First-principles data

Li2FeP2S6 (P312) | PBE | largest atomic spin magnetic moment: 3.394 μ_B
hexagonal Na3Sb (P63/mmc) | r2SCAN | cell volume per atom: 29.0 A^3/atom [measured: volume 29.48 Å³/atom (diffraction)]
Nb3Mo3Co7 (No. 160), uniaxially strained by +1% along [0001] | PBE | DOS within ~0.4 eV of EF: 1.290 states/eV per atom | strain energy: 1.557 meV per atom | σ_uniaxial (tensile > 0): 3.736 GPa
AgCuIn (No. 156) | MACE-MPA-0 (machine-learned potential) | softest optical mode frequency at q = 0 (negative if unstable): 47.96 cm-1
NiTi (No. 11), biaxially strained by -4.5% in the (010) plane, cell otherwise fixed | PBE | DOS within ~0.2 eV of EF: 0.704 states/eV per atom | average band velocity magnitude at EF: 2.040 10⁵ m/s | strain energy: 63.18 meV per atom | mean biaxial stress (tension positive): -18.14 GPa
4H-Ge (P63/mmc) | LDA (remark: doubtful: the gap is so narrow that the bands may be crossed or inverted) | theoretical direct gap Eg,dir: 0.103 eV
Hf2CSi (No. 166), (0001)-plane biaxial strain: -2% | PBE (remark: doubtful) | strain energy: 10.21 meV per atom
Si2GeO6 (No. 21), (001)-plane biaxial strain: -0.8% | HSE06@PBE | theoretical direct gap Eg,dir: 6.448 eV
CsKTeCl6 (No. 216) | vdW-DF-C09 | electron effective mass m*: 0.49 mₑ
Ni2GeSi (Pmc21) | RPBE | cell volume per atom: 13.3 A^3/atom
B2 AuCd, (001)-plane biaxial strain: +2.4% | PBEsol (remark: doubtful: the k-mesh, or the interpolation on it, may be too coarse; without LO-TO splitting) | top zone-centre optical mode: 125 cm-1
rock-salt YbSe (Fm-3m) | SevenNet-0 (machine-learned potential) | cell volume per atom: 25.9 A^3/atom [measured: volume 26.09 Å³/atom (diffraction)]
In4GaAlSb6 (No. 8), uniaxially strained by +2% along [100] | PBEsol | first-shell Al bond distance (max.): 2.723 Å | strain averaged over the two transverse directions: -0.652 %
ordered Hf0.5Zr0.5O2 (No. 7) | WC | hole eff. mass (directional harmonic avg.): 1.882 mₑ
CoNiSi4 (R-3m), -1% biaxial strain in the (10-10) plane | GFN1-xTB (tight binding) | cell volume per atom: 14.2 A^3/atom
ZrTiN2 (C2/m) | PBEsol | lattice parameter along the a axis: 16.17 Å | cell length b: 3.111 Å | c-axis lattice parameter: 5.394 Å | mass per unit volume: 6.508 g/cm³ | average nearest-neighbor distance: 2.166 Å | β (conventional cell): 109.4 °
hexagonal close-packed Ru | EAM (force field) (remark: without LO-TO splitting) | top zone-centre optical mode: 318 cm-1
orthorhombic BaTiO3, biaxially strained by +1.5% in the (010) plane, cell otherwise fixed | PBEsol (remark: doubtful) | hole eff. mass (directional harmonic avg.): 1.233 mₑ
ordered MoSe0.5Te1.5, atomically thin sheet, under an in-plane biaxial strain of +0.75% | rSCAN (remark: doubtful) | WF: 4.63 eV
Ir2PtNiSi4 (No. 38), (010)-plane biaxial strain: -2.4% | PBEsol | first-shell Ir bond distance (max.): 2.544 Å | strain perpendicular to the (010) plane: 4.710 %
Cu3Ni3In2Sb2 (Pmm2), -1.2% biaxial strain in the (001) plane | PBEsol (remark: doubtful: the k-mesh, or the interpolation on it, may be too coarse) | DOS within ~0.2 eV of EF: 0.365 states/eV per atom
Mg2CdZn5Se8 (No. 160), (0001)-plane biaxial strain: -3% | MS2 | hole eff. mass (directional harmonic avg.): 0.478 mₑ
AuRuV2O7 (C2) | PBE (remark: doubtful) | DOS within ~0.4 eV of EF: 0.335 states/eV per atom | degree of spin polarisation around EF: -62.05 %
AlB5N6 (No. 156), uniaxially strained by +2% along [1-100] | PBE | cell volume per atom: 6.8 A^3/atom
Hf2TaNbC4 (No. 74), Imma ordering, 62% unlike pairs | PBEsol (remark: doubtful: it includes the strain energy of another functional's geometry) | ΔE vs. P2/m order: 8.593 meV per atom
CuAu-ordered InGaP2 (P-4m2) | PBE+SOC | theoretical direct gap Eg,dir: 1.051 eV [measured: Ga0.5In0.5P (alloy, F-43m): band gap 1.85 eV (direct)]
Co2Ni3Si10 (No. 139) | PET-OMat-S (machine-learned potential) | cell volume per atom: 13.0 A^3/atom
MgInAlO4 (No. 160), at 6 gigapascals | PBEsol | lattice parameter along the a axis: 3.246 Å | c-axis lattice parameter: 24.86 Å | mass per unit volume: 5.053 g/cm³ | average nearest-neighbor distance: 1.922 Å | shortest bond length from O to its first coordination sphere: 1.842 Å | first-shell O bond distance (max.): 2.152 Å
VPtTe4 (No. 10), (001)-plane biaxial strain: -1% | PBE+D3(BJ) | DOS within ~0.2 eV of EF: 0.554 states/eV per atom | degree of spin polarisation around EF: 42.54 % | largest atomic spin magnetic moment: 1.603 μ_B | strain energy: 1.040 meV per atom | mean biaxial stress (tension positive): -0.650 GPa
MgS (No. 186) | r2SCAN (remark: without LO-TO splitting) | top zone-centre optical mode: 404 cm-1 [measured: MgS (Fm-3m): highest zone-centre phonon 240 cm⁻¹ (infrared spectroscopy)]
NaMgHBr2 (No. 47), at 1.5 gigapascals | CHGNet 0.3.0 (machine-learned potential) | cell volume per atom: 21.3 A^3/atom
Sc2GaAlO6 (No. 8) | PBE | electron effective mass m*: 1.27 mₑ